CuPt<sub>5</sub>P in No. 123, +1.2% uniaxial strain along [100]
functional: DFT-r2SCAN
density of states N(E) averaged over approximately E<sub>F</sub> ± 0.2 eV: 0.741 states/eV per atom
strain energy: 0.840 meV atom⁻¹
σ (uniaxial, tension positive): 1.622 GPa

ordered WSe<sub>1.25</sub>Te<sub>0.75</sub> in No. 156
functional: DFT-r2SCAN
remark: doubtful: the gap is so narrow that the bands may be crossed or inverted
computed E<sub>g</sub> (direct): 0.451 eV

Pb<sub>2</sub>LiKS<sub>3</sub> in No. 8
functional: rVV10
remark: doubtful
directionally averaged hole effective mass (harmonic mean): 2.710 mₑ

VRb<sub>3</sub>Te<sub>4</sub> in No. 217
functional: DFT-r2SCAN
formation energy per atom: -0.90 eV per atom

Ag2CO3 in P21/m, -0.75% uniaxial strain along [100]
functional: DD-r2SCANH
computed VBM–CBM gap: 2.53 eV
observed: Ag2CO3 (P21/m): optical gap = 2.36 eV (from a Tauc plot for an indirect gap, at an unstated temperature, by diffuse reflectance, on a powder)

Lu2Cu2SrPbS6 in Amm2, +1.5% uniaxial strain along [100]
functional: DFT-HSE06
lattice constant a: 10.21 Å
cell length b: 3.891 Å
unit cell dimension c: 12.92 Å
density ρ: 6.241 g/cm3
nearest-neighbor distance averaged over all atoms: 2.506 Å
shortest Sr–neighbor distance in the first coordination shell: 2.972 Å

ZrV3 in P4/nmm
functional: RPA@r2SCAN
remark: doubtful: it includes the strain energy of another functional's geometry
formation energy per atom: 0.08 eV per atom

Hf4C2TeSe in P-6m2
functional: N12
cell volume per atom: 15.8 Å³ per atom

PtCo3 in Pm-3m
functional: r2SCAN+SOC
computed VBM–CBM gap: 0.00 eV

LiSrSeF in No. 129
functional: DFT-PBEsol
isotropic shear modulus μ (Hill approximation): 31.22 GPa
Young's modulus (Voigt–Reuss–Hill average): 77.42 GPa
elastic stiffness c11: 105.0 GPa
elastic stiffness c12: 18.70 GPa
elastic stiffness c13: 33.48 GPa

MnNaPO<sub>5</sub> in No. 2
functional: DFT-r2SCAN
remark: doubtful
directionally averaged hole effective mass (harmonic mean): 1.968 mₑ

CoAuS<sub>2</sub> in No. 166
functional: DFT-r2SCAN
compression modulus: 117 GPa

carbon ditelluride in No. 60, at 1 GPa
functional: DFT (LDA)
directionally averaged hole effective mass (harmonic mean): 0.269 mₑ

ordered LaP<sub>0.2</sub>Sb<sub>0.8</sub> in No. 139, +3.6% biaxial strain in the (001) plane
functional: rSCAN
computed VBM–CBM gap: 0.00 eV

AlAuNb<sub>2</sub> in No. 139
functional: DFT-PBEsol
elastic stiffness c13: 131.7 GPa
elastic stiffness c33: 282.9 GPa
elastic stiffness c44: 116.0 GPa
Poisson's ratio (Hill): 0.383

Sn4S4SeTe3 in P3m1
functional: r2SCAN-L
remark: doubtful: it includes the strain energy of another functional's geometry
formation energy per atom: -0.28 eV per atom

CdLi<sub>2</sub>STe in No. 156, +3% biaxial strain in the (0001) plane
functional: r2SCAN+SOC
directionally averaged hole effective mass (harmonic mean): 0.365 mₑ

ordered PtIn<sub>0.75</sub>Al<sub>0.25</sub> in No. 139
functional: DFT-HSE06
density of states N(E) averaged over approximately E<sub>F</sub> ± 0.2 eV: 0.263 states/eV per atom

ordered Mg<sub>0.5</sub>Cd<sub>0.5</sub>Zn<sub>2</sub>P<sub>2</sub> in No. 12
functional: DFT-HSE06
remark: doubtful: it includes the strain energy of another functional's geometry
formation energy per atom: -0.30 eV per atom

NiAlCl6 in C2/m
functional: r2SCAN+rVV10
formation energy per atom: -1.32 eV per atom

PbO in Pm-3m
functional: SCAN
cell volume per atom: 16.0 Å³ per atom
observed: PbO (P4/nmm): volume = 19.65 Å³/atom (30 K, diffraction)

BiSr<sub>2</sub>RbO<sub>5</sub> in No. 71
functional: DFT-HSE06
cell volume per atom: 17.2 Å³ per atom

AlPtV in No. 194, spins alternating (0001) planes
functional: PBEsol+SOC
remark: doubtful
magnetization M: 0.00 μB per atom

ordered Mg<sub>0.125</sub>Cd<sub>0.75</sub>Zn<sub>0.125</sub>S in No. 111
functional: GLLB-SC
m<sub>e</sub>*: 0.20 mₑ

C<sub>2</sub>H<sub>8</sub>N<sub>2</sub> in No. 14
functional: DD-RSH-CAM
computed VBM–CBM gap: 8.21 eV

Mg4Zn3O7 in R-3m, R-3m order with 29% unlike pairs
functional: MACE-MPA-0+D3(BJ) (machine-learned potential)
formation energy per atom: -2.33 eV per atom

Ge<sub>2</sub>N<sub>2</sub>O in No. 36, -2% uniaxial strain along [010]
functional: DFT-PBEsol
lowest ω<sub>opt</sub>(Γ) (< 0 if imaginary): 136.5 cm^-1
average high-frequency dielectric constant: 4.127
zero-frequency electronic refractive index (directional average): 2.031
observed: Ge2N2O (phase not stated): refractive index = 1.8 (film, GeO2 layer nitrided by long ammonia anneal)

lead zirconate in No. 148, +1% uniaxial strain along [0001]
functional: DFT-r2SCAN
lattice constant a: 5.557 Å
unit cell dimension c: 19.51 Å
density ρ: 6.617 g/cm3
nearest-neighbor distance averaged over all atoms: 2.134 Å
shortest Zr–neighbor distance in the first coordination shell: 2.097 Å
longest Zr–neighbour distance in the first coordination sphere: 2.112 Å
observed: unstrained PbZrO3 (Pbam): density = 8.3 g/cm³

Ca2MgSO6 in Fm-3m
functional: DFT-PBEsol
cell volume per atom: 9.8 Å³ per atom

C10H6O6 in C2/c, at 1.5 GPa
functional: HSE06+D3
lattice constant a: 12.66 Å
cell length b: 6.449 Å
unit cell dimension c: 10.07 Å
density ρ: 1.807 g/cm3
nearest-neighbor distance averaged over all atoms: 1.170 Å
shortest H–neighbor distance in the first coordination shell: 1.011 Å
observed: C10H6O6 (C2/c): a = 13.226, b = 6.747, c = 10.358 Å (296 K, X-ray diffraction, on the paper's own axes)

Pd<sub>2</sub>Ni<sub>2</sub>Pt<sub>4</sub>Li in No. 44
functional: DFT-PBEsol
cell volume per atom: 13.5 Å³ per atom

Cu<sub>8</sub>Ag in No. 12
functional: DFT (LDA)
remark: doubtful: it includes the strain energy of another functional's geometry
total-energy difference E − E_P-31m: -7.68 meV atom⁻¹